First-principles data

Crystal & Space group & Functional & Atomic volume [Å³ per atom] & measured \\
\hline
silicon monophosphide & #166 & r2SCAN+D3(BJ) & 20.2 & SiP (Cmc21): volume = 20.64 Å³/atom (293 K, diffraction) \\